DFT results

* C6H10S6 (C2), at 6 GPa: evGW0@PBEsol calculated energy band gap 3.03 eV
* CFN (Imm2): B1WC calculated energy band gap 7.55 eV
* Ag2GeSTe2 (Cmc21), -0.8% uniaxial strain along [100]: HSE06 calculated energy band gap 0.62 eV
* KCu4S3 (P4/mmm): MS-PBEl calculated energy band gap 0.00 eV [observed: band gap = 0 eV (metallic, no gap)]
* ordered Zr0.5Ti0.5GeO4 (I-4), +1.2% biaxial strain in the (001) plane: DD-r2SCANH calculated energy band gap 4.66 eV
* HfPd6Sn (P4/mmm): HSE06 calculated energy band gap 0.00 eV
* MnPt2Ga (Fm-3m): HSE06 calculated energy band gap 0.00 eV
* MgCePd2P2 (P-3m1), on the lattice of MgCeNi2P2: N12-SX calculated energy band gap 0.00 eV